{"compound": "Bi3SbTe6", "space_group": "Pm, monoclinic", "system": "isolated sheet, 3 layers thick", "method": "LDA", "remark": "doubtful", "conduction band minimum below the vacuum level [eV]": 4.8}
{"compound": "BeZn2S2Se (010) surface", "space_group": "Imm2, orthorhombic", "system": "film thickness 22.2 Å", "method": "revPBE+D3(BJ)", "conduction band minimum below the vacuum level [eV]": 3.0}
{"compound": "ordered HgS0.5Se0.5 (11-20) surface", "space_group": "P3m1, trigonal", "system": "film thickness 4.3 Å", "method": "PBEsol+D3", "conduction band minimum below the vacuum level [eV]": 3.9}
{"compound": "ordered W0.5Mo0.5O3", "space_group": "Pm, monoclinic", "system": "isolated sheet, 1 layer thick", "method": "HSE06@PBE", "remark": "doubtful", "conduction band minimum below the vacuum level [eV]": 7.2}
{"compound": "PbSnSe2 (100) surface", "space_group": "P4/nmm, tetragonal", "system": "film thickness 4.3 Å", "method": "PBEsol", "conduction band minimum below the vacuum level [eV]": 3.4}
{"compound": "ordered In0.5Ga0.5S", "space_group": "R3m, rhombohedral", "system": "isolated sheet, 4 layers thick", "method": "PBE+D3(BJ)", "remark": "doubtful", "conduction band minimum below the vacuum level [eV]": 5.4}
{"compound": "WS2 (tungsten disulphide)", "space_group": "P63/mmc, hexagonal", "system": "isolated sheet, 1 layer thick", "observed": "WS2 (R3m): electron affinity = 3.62 eV (film, 1 layer, inverse photoemission with UPS)", "method": "rev-vdW-DF2", "conduction band minimum below the vacuum level [eV]": 3.9}
{"compound": "In3Al2P3As2", "space_group": "R3m", "system": "(11-20) surface, 6.2 Å film", "method": "WC", "conduction band minimum below the vacuum level [eV]": 4.6}